First-principles data

Formula & Space group & System & Functional & Remark & Result & measured \\
\hline
ordered CdS0.5Se0.5 & P3m1 & Ga-for-Cd substitution (Ga_{Cd}) (next to 1 S and 3 Se), substitution level 1/18 & rSCAN & - & calculated maximum gap around the Fermi energy 1.181 eV; calculated energy gap between occupied and unoccupied states 0.000 eV & - \\
Ni2AlO4 (nickel aluminum oxide) & I41/amd & Fe-for-Ni substitution (Fe_{Ni}), substitution level 1/8 & DFT-PBE & not the ground state; doubtful & DOS within ~0.4 eV of EF 0.456 states/eV per atom; spin polarization near EF -8.37 %; net μ_spin per cell 3.264 μB; maximum local spin moment 3.641 μB & - \\
ordered Sc0.5In0.5N & R-3m & - & DFT-PBEsol & - & static dielectric constant 42.6 & - \\
BaAsBr & Cc & - & DFT-PBEsol & doubtful: the cells may differ in a second way, such as a distortion that only some of them made, so their differences needn't come from the stated change & calculated electronic band gap 0.00 eV & - \\
RuCoSi4 (ruthenium cobalt silicide) & C2/m & (110)-oriented surface, 7.1 Å thin film & DFT-PBE & - & DOS within ~0.2 eV of EF 0.464 states/eV per atom & - \\
zirconium nitride & P63/mmc & - & DFT-PBE & - & DOS within ~0.2 eV of EF 0.303 states/eV per atom & - \\
ordered Hf0.5Zr0.5O2 & Pc & (010)-oriented surface, 15.1 Å thin film & HSE06@PBE & - & calculated direct gap Eg,dir 5.364 eV & - \\
Ga7P4As2Sb & P1 & neutral Ga vacancy (next to 1 As, 1 P and 2 Sb), 28-atom cell, from the pure elements & PET-OMAD-S (machine-learned potential) & - & formation enthalpy 2.21 eV & - \\
c-boron phosphide & - & - & SCAN & - & calculated direct gap Eg,dir 3.776 eV & BP (F-43m): smallest direct gap = 4.25 eV (film, photo- and electroreflectance) \\
ordered NiGe0.5Si0.5 & P21/m & (010)-oriented surface, 6.8 Å thin film & optB86b-vdW & doubtful: it includes the strain energy of another functional's geometry & surface energy 1.88 J m-2 & - \\
chalcopyrite zinc tin arsenide & I-42d & (110)-oriented surface, 4.1 Å thin film & DFT-r2SCAN & - & average nearest-neighbour interatomic distance 2.467 Å; distance between the top and bottom atomic planes of the slab 2.723 Å; minimum interatomic distance 2.407 Å & - \\
ordered Cd0.5Zn0.5S0.5Se0.5 & Pmc21 & (010)-oriented surface, 21.1 Å thin film & PBEsol+D3(BJ) & - & electron affinity χ 4.48 eV & - \\
W2Mo2Te5Se3 & - & sheet & vdW-DF-cx & doubtful & electron affinity χ 3.80 eV & - \\
intermetallic MnFe6 & C2/m & (001)-oriented surface, 11.3 Å thin film & DFT-r2SCAN & doubtful: it includes the strain energy of another functional's geometry & surface energy 2.16 J m-2 & - \\
ordered In0.5Ga0.5As & P3m1 & neutral In-site vacancy (V_{In}) (site 1 of 3), vs. pure elements, 48 atoms/cell & revPBE+D3(BJ) & doubtful: it includes the strain energy of another functional's geometry & formation enthalpy 2.76 eV & - \\
ordered Ta0.5Nb0.5Sb & Imm2 & (100)-oriented surface, 7.4 Å thin film & DFT-PBEsol & - & work function Φ 4.41 eV & - \\
ordered Hf0.5Ti0.5Cl4 & P-1 & - & PBE+D3(BJ) & - & theoretical density 3.249 g/cm³; average nearest-neighbour interatomic distance 2.316 Å; a 6.223 Å; b-axis lattice constant 7.306 Å; unit-cell parameter c 11.71 Å; average nearest-neighbor distance around Ti (CN = 6) 2.379 Å & - \\
BiSbTa2Se8 & - & 2D sheet & DFT-PBEsol & - & a 3.542 Å; b-axis lattice constant 6.696 Å; average nearest-neighbour interatomic distance 2.619 Å; out-of-plane distance between the outermost atoms 3.417 Å; average nearest-neighbor distance around Sb (CN = 6) 2.844 Å; average nearest-neighbor distance around Bi (CN = 6) 2.917 Å & - \\
potassium niobate & P4mm & Rb substitutional on K, 1 in 8 & HSEsol & - & calculated maximum gap around the Fermi energy 2.838 eV; calculated energy gap between occupied and unoccupied states 2.838 eV & - \\
wurtzite MgO & P63mc & N substituting for O, 4.17% N & DFT-HSE06 & doubtful & calculated maximum gap around the Fermi energy 2.672 eV & undoped MgO (Fm-3m): band gap = 7.8 eV \\
ZrTiO4 & - & (100) film, about 8 Å thick, with S for the outermost O & DFT-HSE06 & - & electron affinity χ 3.99 eV & - \\
Ta2VC3 (tantalum vanadium carbide) & C2/c & (010)-oriented surface, 13.9 Å thin film & DFT-PBEsol & - & DOS within ~0.2 eV of EF 0.420 states/eV per atom & - \\
YSc4N5 (yttrium scandium nitride) & R-3m & C-for-N substitution (C_{N}) (site 1 of 3), substitution level 1/15 & RPBE & doubtful: it includes the strain energy of another functional's geometry & ΔE_sub 3.90 eV & - \\
MnP-type IrSi & Pnma & (001) surface, 12.5 Å film & DFT-PBE & - & work function Φ 4.67 eV & IrSi (Pnma): work function = 5.08 eV (photoemission in UHV) \\